DFT results

Calculations on Cd1 Co1 Se2 (space group No. 160) with DFT (LDA) yield a density of states within about 0.2 eV of the Fermi level of 0.791 states/eV per atom, a mean Fermi velocity of 2.707 10⁵ m/s, a spin polarisation near the Fermi level of -21.96 % and a largest spin moment on one atom of 1.373 μB.
With DFT-PBEsol, we obtain for ordered KCl₀.₇₅Br₀.₂₅ (space group No. 166) (+1% biaxial strain in the (0001) plane) a volume of 31.8 Å³ per atom.
Calculations on In1 O7 Sc1 Si2 (space group No. 5) (at 3 GPa) with SevenNet-0 (machine-learned potential) yield a volume of 11.9 Å³ per atom.
Calculations on Ni1 Pd1 (space group No. 164) (-1.5% uniaxial strain along [11-20]) with EAM (force field) yield an energy relative to the unstrained cell of 1.461 meV/atom and a uniaxial stress, positive in tension of -2.457 GPa.
With DFT-PBEsol, we obtain for Au1 H2 Na1 O2 (space group No. 6) a longest distance from O to its first shell of neighbours of 0.989 Å.
With DFT-r2SCAN, we obtain for ordered Mg₀.₅Cd₀.₅WO₄ (space group No. 3) (+3.6% uniaxial strain along [001], other dimensions held) (remark: doubtful) an electron effective mass of 2.73 electron masses.
With PET-OMat-S (machine-learned potential), we obtain for Co6ZrSiGe5 (space group P-6m2) (+0.5% uniaxial strain along [1-100]) an energy relative to the unstrained cell of 0.226 meV/atom and a uniaxial stress, positive in tension of 1.167 GPa.
Calculations on ordered W₀.₇₅Mo₀.₂₅O₃ (space group No. 107) with MS2 (remark: doubtful) yield a hole mass (harmonic mean over directions) of 1.645 m_e.
Calculations on diamond cubic silicon (space group No. 227) with HSE06@PBE yield a computed smallest direct gap of 3.278 eV. Experimentally, it has a smallest direct gap of 3.48 eV.
Calculations on Cu1 Pb1 Zr1 (space group No. 194) (+2.4% biaxial strain in the (0001) plane) with DFT-PBE yield a volume of 20.3 Å³ per atom.
With GLLB-SC, we obtain for Be1 Br1 Cl1 (space group No. 46) (-2% uniaxial strain along [001]) (remark: doubtful) a hole mass (harmonic mean over directions) of 4.377 m_e.
Calculations on zinc tin nitride (ZnSnN₂) (space group No. 29) with DFT-HSE06 (remark: doubtful: it includes the strain energy of another functional's geometry) yield an energy relative to the Pna21 order of 85.84 meV/atom.
Calculations on Bi1 Li6 O8 Sb1 (space group No. 3) with DFT-PBE (remark: doubtful) yield a hole mass (harmonic mean over directions) of 1.998 m_e.
Calculations on beta-iron monoboride (+1.6% biaxial strain in the (001) plane) with DFT-PBEsol yield a volume of 8.0 Å³ per atom. Experiment gives unstrained FeB (Pnma) a volume of 8.23 Å³/atom (300 K, diffraction).
Calculations on Nb1 Te4 W1 (space group No. 11) with DFT (LDA) (remark: doubtful: it includes the strain energy of another functional's geometry) yield a formation energy of -0.25 eV per atom.
Calculations on GeSiN2O (space group Cc) (+0.5% biaxial strain in the (100) plane) with PBE0@PBE yield a computed smallest direct gap of 5.894 eV.
With optB88-vdW, we obtain for cubic diamond (carbon) a volume of 5.7 Å³ per atom. As measured, C (Fd-3m) has a volume of 5.67 Å³/atom (293 K, diffraction).
With DFT-PBEsol, we obtain for ordered CuAl₀.₅Ga₀.₅O₂ (space group No. 164) (remark: doubtful) a hole mass (harmonic mean over directions) of 3.927 m_e.
With SevenNet-0 (machine-learned potential), we obtain for Ba1 Nb2 O6 Pb1 (space group No. 123) a bulk modulus of 162 GPa.
Calculations on F4 Hg2 Mn1 (space group No. 55) with PBE+U yield a formation energy of -2.04 eV per atom.
Calculations on Ru2CoPdSi8 (space group P4mm) with MACE-MPA-0 (machine-learned potential) yield a lowest optical phonon at the zone centre (negative if imaginary) of 77.56 cm⁻¹.
Calculations on ordered ZnS₀.₅Se₀.₅ (space group No. 160) with DFT-PBEsol yield a formation energy of -0.73 eV per atom.
With HSE06@PBE, we obtain for ordered Ge₀.₂₅Si₀.₇₅O₂ (space group No. 5) (+2.4% biaxial strain in the (001) plane) a computed band gap of 6.75 eV.
Calculations on scandium niobate (ScNbO₄) (space group No. 115) (at 20 GPa) with PBE0 yield a computed band gap of 3.99 eV. When ScNbO4 (monoclinic wolframite-type, P2/c) at ambient pressure is measured, the band gap is 4.8 eV (powder, UV-vis diffuse reflectance).